DFT results

compound  symmetry  system  theory  remark  calculated band gap [eV]  experiment
Ge₂TiV  Pmmm  6 GPa  r2SCAN  -  0.00  -
GeO₆Si₂  C2  -  HSE06@PBE  -  6.69  -
AlBiO₃  R3c  in the unit cell of BiFeO₃  PBEsol  -  2.86  -
HfSSe₃Sn  P3m1  -  HSE06@PBE  -  0.91  -
AlO₄Ta  I4₁md  -  HSE06@PBE  -  4.57  -
CGe₃Si₄  P4̄3m  +1% biaxial strain parallel to (111)  GFN1-xTB (tight binding)  -  0.00  -
Al₂N₆Sc₃Y  C2  -  PBE  -  0.57  -
BaS  P6₃/mmc  +2.4% strain along [11̄00], no Poisson relaxation  HSE06@PBE  -  3.30  unstrained BaS (rock salt, Fm-3m): band gap = 3.8 eV (indirect)
Al₃B₅N₈  C2  +3% biaxial strain parallel to (100)  HSE06@PBE  -  4.21  -
AlGaN₂  Cm  -  PBEsol  -  2.97  -
rhombohedral BaTiO3  R3m  +3% biaxial strain in the (0001) plane, other dimensions held  PBE0  -  4.92  BaTiO3 (P4mm): band gap = 3.3 eV (n-type)
CdNb₂O₇Zn  Imma  -  PBE  -  1.84  -
CdTe₃Zn₂  P3m1  -  HSE06@PBE  -  1.70  -
Ag₃Cd  P6₃/mmc  +0.75% strain applied along the [0001] axis  PBEsol  -  0.00  -
S₅Se₃Sn₄  Cm  -  r2SCAN  -  0.86  SnS1.25Se0.75 (alloy, P-3m1): optical gap = 1.71 eV (300 K, piezoreflectance)
Al₂Br₃Cl₃Cs₂  Fmm2  in the unit cell of Cs₂Tl₂Br₃Cl₃  PBEsol  doubtful: a control may not isolate what it is meant to, or may not be quite as described  1.97  -
Se₃Te₅W₄  Pm  -  HSE06@PBE  -  1.17  -
In₄SSe₃  -  two-dimensional structure  PBE  -  1.45  -
AlInN₄Sc₂  I4̄m2  -0.8% biaxial strain parallel to (100)  GW (G0W0 from PBEsol)  -  2.66  -
Al₂CO  R3m  -  HSEsol  -  0.29  -
In2GaAl3N6  P31c  -  HSE06  -  2.61  -
GeO₈SiZr₂  P3m1  -  PBE0@PBE  -  6.38  -
C₄GeSi₅  R3m  -  vdW-DF-C09  -  0.00  -
Ca₂NiO₆W  Fm3̄m  -  WC+U  -  2.39  -